DFT results

[PBE] In3Ga2P3As2 (Cm), (0 1 0)-oriented surface, 6.2-Å-thick slab: valence band maximum below the vacuum level = 5.11 eV
[PBEsol+D3] beta-Si3N4, (0001)-oriented surface, 4.4-Å-thick slab: valence band maximum below the vacuum level = 5.85 eV
[PBE0@PBE] InGa4AlN6 (Cm), (0 1 0)-oriented surface, 14.7-Å-thick slab: valence band maximum below the vacuum level = 7.18 eV
[PBEsol] Zn6P3I2Cl, 2D slab (remark: doubtful): valence band maximum below the vacuum level = 3.88 eV
[PBEsol] PtSe2, sheet: valence band maximum below the vacuum level = 5.73 eV
[rev-vdW-DF2] PbSnO2 (Pmma), 2D slab, thickness of 2 layers: valence band maximum below the vacuum level = 4.45 eV
[PBE0@PBE] wurtzite GaAs, (10-10)-oriented surface, 3.5-Å-thick slab: valence band maximum below the vacuum level = 6.03 eV; vs expt.: GaAs (F-43m): ionisation energy = 5.4 eV (clean surface prepared in UHV, approximate)
[PBE] Mg2SnSiN4 (I-4), (1 0 0)-oriented surface, 9.5-Å-thick slab: valence band maximum below the vacuum level = 5.32 eV
[PW91] TaGe2Sb (R3m), (11-20)-oriented surface, 3.7-Å-thick slab: valence band maximum below the vacuum level = 4.89 eV
[PBE0@PBE] GeSiO4 (Pc), (0 1 0)-oriented surface, 14.1-Å-thick slab: valence band maximum below the vacuum level = 9.79 eV
[HSEsol] GeI2, neutral I monovacancy in a sheet, 36-atom supercell: valence band maximum below the vacuum level = 5.05 eV
[LDA] AgBiOCl2 (Cmcm), sheet, 1 layer: valence band maximum below the vacuum level = 4.38 eV
[optB88-vdW] TiO2 (Pnma), (0 0 1)-oriented surface, 13.5-Å-thick slab: valence band maximum below the vacuum level = 6.61 eV; vs expt.: TiO2 (P42/mnm): ionisation energy = 7.57 eV (single crystal, (001) face, UPS work function plus XPS valence-band edge)
[HSE06@PBE] BaSeS (Cc), (0 1 0)-oriented surface, 7.4-Å-thick slab: valence band maximum below the vacuum level = 4.43 eV
[PBEsol] In2CTe (R3m), (11-20)-oriented surface, 5.9-Å-thick slab: valence band maximum below the vacuum level = 4.66 eV
[PBEsol] NaLi2H3 (P-3m1), (10-10)-oriented surface, 5.3-Å-thick slab: valence band maximum below the vacuum level = 4.58 eV
[LDA] Ga2AlSb3 (Imm2), (1 0 0)-oriented surface, 4.4-Å-thick slab: valence band maximum below the vacuum level = 5.02 eV
[HSE06] GaScO3 (P3m1), sheet, 1 layer (remark: doubtful): valence band maximum below the vacuum level = 6.76 eV
[LDA] B3PN2, 2D slab: valence band maximum below the vacuum level = 4.85 eV
[PBE+D3(BJ)] InGaS2 (R3m), 2D slab, 1 layer thick (remark: doubtful): valence band maximum below the vacuum level = 6.21 eV
[HSE06@PBE] CdAs (Pbca), (010) surface, 7.8 Å film: valence band maximum below the vacuum level = 4.91 eV
[PBE] HfZrO4 (C2/m), (100) surface, 17.7 Å film (remark: doubtful: the cells may differ in a second way, such as a distortion that only some of them made, so their differences needn't come from the stated change): valence band maximum below the vacuum level = 6.81 eV
[PBEsol] Ga3Al2NP4 (R3m), (11-20)-oriented surface, 5.6-Å-thick slab: valence band maximum below the vacuum level = 5.43 eV
[HSE06@PBE] CuPt-ordered InGaP2 (R3m), (11-20) surface, 8.1 Å film: valence band maximum below the vacuum level = 5.70 eV